Computed values

[PET-OMAD-S+D3(BJ) (machine-learned potential)] ordered Ge₀.₁₂₅Si₀.₈₇₅C (P3m1, No. 156), -1% [0001] uniaxial strain: average volume per atom = 10.3 Å^3/atom
[PBEsol] copper aluminum ditelluride (P3m1, No. 156): average volume per atom = 27.1 Å^3/atom
[PET-OMat-S (machine-learned potential)] Co₂Pb₉Ca (P6/mmm, No. 191): average volume per atom = 29.4 Å^3/atom
[PET-OMat-S (machine-learned potential)] PtNiAl3 (P3m1), -1.5% biaxial strain in the (11-20) plane: average volume per atom = 14.8 Å^3/atom
[PBE] ordered BeSe₀.₇₅S₀.₂₅ (P4̄3m, No. 215): average volume per atom = 16.6 Å^3/atom
[PET-OMAD-S (machine-learned potential)] In₄NP₃ (Amm2, No. 38): average volume per atom = 22.7 Å^3/atom
[optB88-vdW] TiGe2 (I4/mmm): average volume per atom = 17.1 Å^3/atom; vs experiment: TiGe2 (Fddd): volume = 15.97 Å³/atom (diffraction)
[PET-OMat-S (machine-learned potential)] Ga₄N₃P (Amm2, No. 38): average volume per atom = 13.9 Å^3/atom
[MACE-MPA-0 (machine-learned potential)] MoBaSb₂ (I4/mmm, No. 139): average volume per atom = 29.1 Å^3/atom
[PBEsol] VPtGeSi (Pm, No. 6), under biaxial strain of -3% in the (001) plane: average volume per atom = 14.5 Å^3/atom
[PW91] ordered In₀.₅Al₀.₅N (R3̄m, No. 166): average volume per atom = 10.7 Å^3/atom
[PET-OMAD-S (machine-learned potential)] TaZrGe₂ (Pmm2, No. 25), -0.8% [010] uniaxial strain: average volume per atom = 17.6 Å^3/atom
[r2SCAN] rhombohedral bismuth (R3̄m, No. 166), under biaxial strain of -1% in the (0001) plane: average volume per atom = 36.6 Å^3/atom; vs experiment: unstrained Bi (R-3m): volume = 35.39 Å³/atom (diffraction)
[PBEsol] RbC8 (P6/mmm), +1% biaxial strain in the (0001) plane: average volume per atom = 13.3 Å^3/atom
[RPBE] Sn₃ZrS₈ (R3̄m, No. 166), -1% [0001] uniaxial strain: average volume per atom = 25.3 Å^3/atom
[PBE+U] FeNi₂Cs₅O₆ (I4̄2d, No. 122): average volume per atom = 22.6 Å^3/atom
[MACE-MPA-0 (machine-learned potential)] Na2Bi2S3Se (Imm2): average volume per atom = 24.9 Å^3/atom
[MACE-MPA-0 (machine-learned potential)] SnGe₂O₆ (C222, No. 21), under an applied pressure of 2.5 GPa: average volume per atom = 18.1 Å^3/atom
[PET-OMat-S+D3(BJ) (machine-learned potential)] ordered Mg₀.₅Zn₀.₅Se (P3m1, No. 156): average volume per atom = 24.3 Å^3/atom
[optB88-vdW] TiWTe₄ (P6̄m2, No. 187): average volume per atom = 28.1 Å^3/atom
[LDA] CdMgPI (P3m1, No. 156), under biaxial strain of -0.5% in the (0001) plane: average volume per atom = 29.1 Å^3/atom
[LDA] Mo2S3Se (P-3m1), +2% biaxial strain in the (0001) plane: average volume per atom = 18.2 Å^3/atom
[CHGNet 0.3.0 (machine-learned potential)] LaFeNi4 (P-6m2), +1.2% biaxial strain in the (11-20) plane: average volume per atom = 14.7 Å^3/atom
[MACE-MPA-0 (machine-learned potential)] TiSi₄C₅ (R3m, No. 160), under biaxial strain of -2.4% in the (112̄0) plane: average volume per atom = 10.8 Å^3/atom
[PBEsol] 8H-SiC (P63mc), +2% biaxial strain in the (0001) plane: average volume per atom = 10.7 Å^3/atom; vs experiment: unstrained SiC (8-layer polytype, P63mc): volume = 10.34 Å³/atom (diffraction)
[r2SCAN] ZrHfPb₂O₆ (I4mm, No. 107), under an applied pressure of 5 GPa: average volume per atom = 14.0 Å^3/atom
[LDA] W3MoSe8 (P-6m2): average volume per atom = 19.6 Å^3/atom
[PBEsol] L10 MnPt, optimized at 10 GPa from an initial P4/mmm cell: average volume per atom = 13.9 Å^3/atom; vs experiment: MnPt (P4/mmm) at ambient pressure: volume = 14.66 Å³/atom (diffraction)
[PBEsol] NbTaMgO₆ (P4̄2₁m, No. 113), under biaxial strain of +1.5% in the (100) plane: average volume per atom = 11.5 Å^3/atom
[vdW-DF-cx] ordered Sn₀.₅Ge₀.₅ (Pm, No. 6): average volume per atom = 29.6 Å^3/atom
[CHGNet 0.3.0 (machine-learned potential)] ordered Ga₀.₅Al₀.₅P (R3m, No. 160), under biaxial strain of -1.2% in the (0001) plane: average volume per atom = 20.7 Å^3/atom
[PBE] ordered Ge₀.₇₅Si₀.₂₅ (R3m, No. 160): average volume per atom = 22.9 Å^3/atom